DFT results

inverse Heusler Mn₂CoAl [F-43m], strained +1.8% in shear between [110] and [001]; PBEsol (remark: doubtful); net spin moment 0.50 μB per atom; vs measured: Mn2CoAl (F-43m): net moment 0.482 μB/atom (on a polycrystal)
Cu₆SiO₈ [F-43m]; SevenNet-0 (machine-learned potential); stiffness matrix element C11 -1.68 GPa; stiffness matrix element C12 33.01 GPa; stiffness matrix element C44 -5.76 GPa
TaCo₅ [P-62m]; SevenNet-l3i5 (machine-learned potential); stiffness matrix element C44 68.30 GPa; Poisson's ratio (Voigt–Reuss–Hill average) 0.382; longitudinal wave speed c_L in a polycrystal 4.850 km s⁻¹; speed of sound (shear waves, polycrystal) 2.118 km s⁻¹; Debye characteristic temperature from elastic data 313.1 K
Tl4CdHgSi2S8 [P-42m]; evGW0@r2SCAN; calculated band gap 2.17 eV
YMn₃Ga₉ [C2/m], at the lattice parameters of YMn₃Al₉; PBEsol+DMFT; maximum dynamically screened moment of a d shell in the paramagnetic state 1.353 μB; maximum short-time (τ = 0) d-shell moment 2.341 μB; quasiparticle mass enhancement 1/Z 2.273
CaGaF5 [Immm]; HSE06; calculated band gap 8.40 eV
TaFe₇ [Fm-3m], at the lattice parameters of TaPd₇; PBEsol+SOC; net spin moment 2.08 μB per atom
ilmenite-type CdSnO₃, uniaxial strain ∥ [1-100]: +1.2%; HSE06 (remark: doubtful); hole effective mass m_h* harmonically averaged over directions 2.825 m₀